L12 PdCu3 (space group Pm-3m), +0.8% biaxial strain in the (001) plane by DFT (r2SCAN) → density of states within about 0.2 eV of the Fermi level 0.358 states/eV per atom, Drude plasma energy (mean over directions) 7.143 eV, Drude plasma energy (in the basal plane) 7.089 eV, Drude plasma energy (along c) 7.249 eV, resistivity times mean free path, ρλ (mean over directions) 8.114 10⁻¹⁶ Ω m², resistivity times mean free path, ρλ (in the basal plane) 8.110 10⁻¹⁶ Ω m²
cubic BiK3 (space group Fm-3m, no. 225) by DFT (PBEsol) → bulk modulus 13 GPa
defect chalcopyrite HgGa2S4 (space group I-4) by PET-OMAD-S (machine-learned potential) (remark: without LO-TO splitting) → highest zone-center phonon 355 cm-1
PbFCl-type PbFI by DFT (PBEsol) → hole mass (harmonic mean over directions) 0.896 m_e, shear modulus (Hill average) 12.15 GPa, Young's modulus (Hill average) 30.29 GPa, elastic constant C11 60.17 GPa, elastic constant C12 21.52 GPa
ordered NaI0.25Cl0.75 (space group Pm-3m, no. 221) by DFT (PBEsol) → volume 25 Å³/atom
GaBP2 (space group P3m1, no. 156) by DFT (PBE) → elastic constant C13 35.00 GPa, elastic constant C33 292.9 GPa, elastic constant C44 67.07 GPa, Poisson's ratio (Hill average) 0.194, Vickers hardness (empirical estimate) 11.98 GPa, longitudinal speed of sound in a polycrystal 7.547 km/s
GaSb, -2.4% biaxial strain in the (001) plane by PET-OMAD-S (machine-learned potential) → energy relative to the unstrained cell 7.659 meV/atom, mean in-plane stress, positive in tension -1.846 GPa
Pt by PBE+SOC (remark: doubtful) → density of states within about 0.4 eV of the Fermi level 1.381 states/eV per atom
cubic Li3Sb, -0.8% uniaxial strain along [110] by GLLB-SC → computed band gap 1.6 eV [experimental value: unstrained Li3Sb (β, Fm-3m): band gap = 1.25 eV]
trigonal Mg3Sb2, -1% uniaxial strain along [11-20] by GW (G₀W₀@PBE) → computed band gap 0.6 eV [experimental value: unstrained Mg3Sb2 (P-3m1): band gap = 0.82 eV (0 K)]
InTi2C MAX phase by PET-OMat-S (machine-learned potential) → volume 15 Å³/atom
hexagonal NiSe by DFT-LDA → density of states within about 0.2 eV of the Fermi level 0.603 states/eV per atom, mean Fermi velocity 4.339 10⁵ m/s
CdBeSSe (space group P3m1, no. 156), -0.75% biaxial strain in the (0001) plane by DFT-LDA → electron effective mass 0.13 m_e
BaRu2P2 (space group I4/mmm) by LDA (VWN) → density of states within about 0.2 eV of the Fermi level 0.323 states/eV per atom
cooperite (PtS), -0.5% uniaxial strain along [001] by DFT (PBE) → computed band gap 0.2 eV [experimental value: unstrained PtS (tetragonal, B17, P42/mmc): optical gap = 0.8 eV (polycrystal)]
hexagonal La2O3 (space group P-3m1, no. 164), -0.5% uniaxial strain along [11-20] by PET-MAD-S 1.6 (machine-learned potential) → volume 16 Å³/atom [experimental value: unstrained La2O3 (Ia-3): volume = 18.62 Å³/atom (diffraction)]
zinc-blende ZnS (space group F-43m), +3% uniaxial strain along [001] by HSE06@PBE → computed smallest direct gap 3.300 eV [experimental value: unstrained ZnS (cubic, F-43m): band gap = 3.68 eV (298 K)]
Al3Ag (space group P4/mmm, no. 123) by DFT (PBEsol) → computed band gap 0.0 eV
LiAsO3 (space group R-3c, no. 167) by DFT (PBEsol) → density 3.919 g/cm³, mean distance to the nearest neighbour 1.755 Å, lattice constant a 5.115 Å, lattice constant c 14.57 Å, mean distance from the As site to its 3 nearest neighbours 1.666 Å [experimental value: LiAsO3 (C2/c): density = 3.66 g/cm³ (single crystal, pycnometry)]
NaNCO (space group R3m, no. 160), -1.5% biaxial strain in the (0001) plane by DFT (PBEsol) (remark: without LO-TO splitting) → highest zone-center phonon 2276 cm-1
cubic BaCl2 (space group Fm-3m) by GW (G₀W₀@PBE) → computed smallest direct gap 7.955 eV
ordered SrTe0.25S0.75 (space group Pm-3m, no. 221) by PET-OMAD-S (machine-learned potential) → volume 29 Å³/atom
MgO (space group Fm-3m), -1.5% biaxial strain in the (001) plane by PBE+D3(BJ) → energy relative to the unstrained cell 4.992 meV/atom, mean in-plane stress, positive in tension -5.769 GPa
Ruddlesden-Popper TiSr2O4 (space group I4/mmm, no. 139), -3% biaxial strain in the (001) plane, other dimensions held by DFT (PBE) (remark: doubtful) → hole mass (harmonic mean over directions) 1.404 m_e